* NiAs2O4 (P42/mbc): r2SCAN+DMFT at 600 K with no U on the anions DMFT absorption onset (α = 5 μm⁻¹) in the insulating state 3.7 eV, DMFT-calculated solar absorptivity of the insulator at a film thickness of 200 nm 2 %, DMFT absorption coefficient at 633 nm 0.0 per μm, R(633 nm) from DMFT 13 %, PM-state gap in the DMFT optical-response calculation 2.9 eV
* ZrTe5 (Cmcm, #63): rev-vdW-DF2 net magnetization 0.0 Bohr magnetons per atom
* SiO2 (P42/mnm), temperature: 300: Boltzmann equation in PET-MAD, on a structure that the potential relaxed and DFT didn't off-diagonal fraction κOD/κL at 300 K (phonon Boltzmann transport, MLFF) 0.48 %, MLIP-BTE ratio of four-phonon to total scattering for heat-conducting modes at T = 300 K 2.9 %, phonon MFP at 50% of cumulative κL at 300 K from the Boltzmann transport equation with an MLIP 43.7 nm, aa component of the lattice thermal conductivity tensor at 300 K (phonon Boltzmann equation, ML interatomic potential) 59.38 W/m-K, κph,b (300 K, MLIP + BTE) 59.38 W/m-K, c-axis lattice thermal conductivity at 300 K from the Boltzmann transport equation with a machine-learned potential 105.02 W/m-K; vs measured: thermal conductivity = 80 W/(m K) (single crystal, 295 K, time-domain thermoreflectance)
* Sc4N3 (R-3m, #166): isotropic Eliashberg theory in r2SCAN Tc (isotropic Migdal–Eliashberg) 0.0 K
* Rh4SnSb (Pmn21, #31): r²SCAN crystallographic density Dx 11.38 g/cm3, decomposition energy (negative if stable) 9 meV/atom, atomisation energy per atom 4.96 eV/atom, density of states at the Fermi energy 0.76 per eV per atom
* hexagonal La2O2S (P-3m1, #164), temperature: 300: GGA-PBEsol κL in the highest-conductivity direction (BTE, PBEsol, 300 K) 12.18 W/m-K, average lattice thermal conductivity of the isotopically pure crystal at 300 K (BTE, PBEsol) 11.05 W/m-K, PBEsol-BTE ratio of four-phonon to total scattering for heat-transporting modes at T = 300 K 3.7 %, phonon mean free path at 50% cumulative lattice thermal conductivity at 300 K (BTE, PBEsol) 72.7 nm, PBEsol lattice thermal conductivity κa at T = 300 K from the Peierls–Boltzmann equation 12.18 W/m-K, b-axis lattice thermal conductivity κ_lat at 300 K (PBEsol, phonon BTE) 12.18 W/m-K; vs measured: thermal conductivity = 0.05 W/(cm K), or 5 W/(m K) (hexagonal, single crystal)
* defect chalcopyrite ZnGa2Te4 (I-4, #82): HSE HSE06 BTE lattice thermal conductivity κL in the best-conducting direction at 300 K 5.99 W/m-K
* Zn2SnO4 (P4122), temperature: 600, bands: hse06, carriers: holes, doping: 19: AMSET without the carriers' screening of phonons (r2SCAN's bands fitted to HSE06's, with spin-orbit coupling) p-type carrier mobility at 600 K computed with AMSET 1 cm²/(V s), hole drift mobility along the second-best axis at T = 600 K from AMSET 1 cm²/(V s), polar optical phonon (POP) fraction of intrinsic hole scattering at 600 K 95 %, hole POP scattering rate at 600 K (undoped crystal) 334.7 per ps, μh (p = 10¹⁹ cm⁻³, 600 K, AMSET) 1 cm²/(V s), AMSET-predicted p-type electrical conductivity at a carrier density of 10¹⁹ cm⁻³ and T = 600 K 1 S/cm
* Zr2NbC3 (Pnma, #62): r²SCAN formation energy per atom -0.9 eV/atom
* Nb4NiGe (P4/mcc, #124): r²SCAN volume 16 Å³/atom
* MoIr7 (Fm-3m), (211) surface: r²SCAN surface formation energy 3.0 J/m^2
* Li4SrCa2Si2N6 (C2/m, #12): HSE lattice thermal conductivity along the a axis at 300 K from the Boltzmann transport equation with HSE06 3.96 W/m-K, b-axis lattice thermal conductivity at 300 K (HSE06, phonon BTE) 3.58 W/m-K, c-axis lattice thermal conductivity at 300 K from the Boltzmann transport equation with HSE06 3.93 W/m-K, thermal-conductivity-weighted median phonon mean free path at 300 K from HSE06 BTE calculations 13.2 nm, isotropic average of κl at 300 K in the absence of isotopic disorder (HSE06 Boltzmann transport calculation) 3.87 W/m-K, four-phonon scattering fraction for heat-carrying phonons at 300 K (BTE, HSE06) 7.8 %